Computed values

According to PBE, LiTaS$_{3}$ [R3c] (remark: doubtful) has a mean electronic relative permittivity of 14.27 and a long-wavelength refractive index (mean over directions) of 3.777.
At the PBEsol level, Al$_{8}$P$_{3}$As$_{5}$ [Pm] (remark: doubtful) shows a mean electronic relative permittivity of 9.056 and a long-wavelength refractive index (mean over directions) of 3.009.
At the PBE level, ScSnSe2I [I-4m2] (remark: doubtful) shows a mean electronic relative permittivity of 11.59 and a long-wavelength refractive index (mean over directions) of 3.404.
At the PBE+D3(BJ) level, rock-salt CsCl [Fm-3m] shows a mean electronic relative permittivity of 2.421, a long-wavelength refractive index (mean over directions) of 1.556 and a birefringence (extraordinary less ordinary index) of 0.000. Experimentally, it has a refractive index of 1.534 (B1, at 589 nm, high-temperature form). Experimentally, CsCl (Pm-3m) has an electronic permittivity of 2.6 (table mostly at 300 K).
According to LDA, AlInN$_{2}$ [P3m1] (remark: doubtful) has a mean electronic relative permittivity of 6.127 and a long-wavelength refractive index (mean over directions) of 2.475.
According to LDA, WMoS$_{2}$Se$_{2}$ [P$\bar{6}$m2] (remark: doubtful) has a mean electronic relative permittivity of 13.23 and a long-wavelength refractive index (mean over directions) of 3.637.
At the PBE level, Sr$_{2}$HfTiO$_{6}$ [Amm2] shows a mean electronic relative permittivity of 4.912 and a long-wavelength refractive index (mean over directions) of 2.216.
At the PBE level, MgCd2Se2Te [P3m1] (remark: doubtful) shows a mean electronic relative permittivity of 7.116 and a long-wavelength refractive index (mean over directions) of 2.668.
At the PBEsol level, half-Heusler VFeSb (remark: doubtful) shows a mean electronic relative permittivity of 30.89 and a long-wavelength refractive index (mean over directions) of 5.558.
At the PBE level, Ga$_{3}$AlP$_{2}$As$_{2}$ [Cm] (uniaxial strain ∥ [001]: -1.5%) (remark: doubtful) shows a mean electronic relative permittivity of 11.23 and a long-wavelength refractive index (mean over directions) of 3.351.
According to PBE, In$_{3}$Al$_{2}$BN$_{6}$ [P31m] (uniaxial strain ∥ [0001]: +1%) (remark: doubtful) has a mean electronic relative permittivity of 7.687 and a long-wavelength refractive index (mean over directions) of 2.773.
At the PBEsol level, NaMgAs [P4/nmm] (-0.75% isotropic strain within the (001) plane) (remark: doubtful) shows a mean electronic relative permittivity of 8.238.
According to PBEsol, Ga$_{2}$Al$_{2}$PAs$_{3}$ [P$\bar{4}$m2] (remark: doubtful) has a mean electronic relative permittivity of 10.98 and a long-wavelength refractive index (mean over directions) of 3.313.
According to PBEsol, chalcopyrite magnesium silicon phosphide (uniaxial strain ∥ [001]: -0.8%) (remark: doubtful) has a mean electronic relative permittivity of 8.874 and a long-wavelength refractive index (mean over directions) of 2.979. In the lab, unstrained MgSiP2 (I-42d) shows an electronic permittivity of 7.622 (single crystal, along c, ellipsometry).
According to PBE+D3(BJ), Mg2AsI [R3m] (remark: doubtful) has a mean electronic relative permittivity of 6.228.
According to PBE, orthorhombic iron(II) disulfide (+1.5% isotropic strain within the (001) plane) (remark: doubtful) has a mean electronic relative permittivity of 21.39 and a long-wavelength refractive index (mean over directions) of 4.625. Experimentally, unstrained FeS2 (Pa-3) has an electronic permittivity of 21.32 (infrared reflectivity oscillator fit) and a refractive index of 3.07.
According to PBE, InGa3N4 [Pm] (-2% uniaxial strain along [010]) (remark: doubtful) has a mean electronic relative permittivity of 7.593 and a long-wavelength refractive index (mean over directions) of 2.756.
According to PBEsol, Mg$_{3}$PSb [P3m1] (remark: doubtful) has a mean electronic relative permittivity of 12.17 and a long-wavelength refractive index (mean over directions) of 3.489.
According to PBEsol, SnS [Pnma] (remark: doubtful) has a mean electronic relative permittivity of 18.51 and a long-wavelength refractive index (mean over directions) of 4.303. In the lab, it shows an electronic permittivity of 14 (single crystal, along c, 300 K, oscillator fit to polarised far-infrared reflectivity). In the lab, SnS (Pnma) shows a refractive index of 3.6 (single crystal, doped, infrared reflectivity).
At the PBE level, HgZn$_{3}$S$_{4}$ [P3m1] (+0.75% isotropic strain within the (0001) plane) (remark: doubtful) shows a mean electronic relative permittivity of 6.873 and a long-wavelength refractive index (mean over directions) of 2.622.
At the PBE level, PbSiC2 [P3m1] (remark: doubtful) shows a mean electronic relative permittivity of 11.13.
According to PBEsol, NaTaO3 [R3c] has a mean electronic relative permittivity of 5.278, a long-wavelength refractive index (mean over directions) of 2.297 and a birefringence (extraordinary less ordinary index) of 0.016.
According to PBEsol, BeZnO$_{2}$ [P3m1] (+0.75% isotropic strain within the (0001) plane) has a mean electronic relative permittivity of 3.909, a long-wavelength refractive index (mean over directions) of 1.977 and a birefringence (extraordinary less ordinary index) of 0.045.
At the PBEsol level, Ba$_{2}$PCl [R$\bar{3}$m] (uniaxial strain ∥ [11$\bar{2}$0]: +1.6%) (remark: doubtful) shows a mean electronic relative permittivity of 5.890 and a long-wavelength refractive index (mean over directions) of 2.427.
According to PBEsol, Cd$_{3}$SnSe$_{3}$Te [P3m1] (remark: doubtful) has a mean electronic relative permittivity of 9.511 and a long-wavelength refractive index (mean over directions) of 3.084.
According to PBEsol, Ba$_{2}$CaTeO$_{6}$ [Fm$\bar{3}$m] (under an applied pressure of 12 GPa) has a mean electronic relative permittivity of 4.057 and a lowest optical phonon at the zone centre (negative if imaginary) of -47.60 cm⁻¹.
At the PBEsol level, MgCd$_{2}$Te$_{3}$ [P3m1] (+2% isotropic strain within the (0001) plane) (remark: doubtful) shows a mean electronic relative permittivity of 7.927.
At the PBEsol level, ScTlS$_{2}$ [P6$_{3}$/mmc] (-2% isotropic strain within the (10$\bar{1}$0) plane) (remark: doubtful) shows a mean electronic relative permittivity of 9.606 and a long-wavelength refractive index (mean over directions) of 3.099.
According to LDA, alpha-cristobalite silica [P4$_{1}$2$_{1}$2] (-1.5% isotropic strain within the (001) plane) has a mean electronic relative permittivity of 2.317, a long-wavelength refractive index (mean over directions) of 1.522 and a birefringence (extraordinary less ordinary index) of -0.001. In the lab, unstrained SiO2 (P41212) shows an electronic permittivity of 2.21 (in the basal plane). In the lab, unstrained SiO2 (α-cristobalite, P41212) shows a refractive index of 1.484 (at 589.2 nm) and a size of the birefringence of 0.003 (at 589 nm, approximate value).
According to PBE+D3(BJ), β-silicon carbide has a mean electronic relative permittivity of 6.944, a long-wavelength refractive index (mean over directions) of 2.635 and a birefringence (extraordinary less ordinary index) of 0.000. Measurements on it find an electronic permittivity of 6.52 (3C) and a refractive index of 2.6446 (β, at 616 nm). Measurements on SiC (phase not stated) find a size of the birefringence of 0.043 (visible).
At the LDA level, rock-salt barium selenide shows a mean electronic relative permittivity of 5.649, a long-wavelength refractive index (mean over directions) of 2.377 and a birefringence (extraordinary less ordinary index) of 0.000. In the lab, it shows an electronic permittivity of 4.9 (rock-salt) and a refractive index of 2.268 (B1, at 589 nm).
According to PBEsol+D4, MgZnO2 [P3m1] (at 15 GPa) has a mean electronic relative permittivity of 3.762 and a long-wavelength refractive index (mean over directions) of 1.940.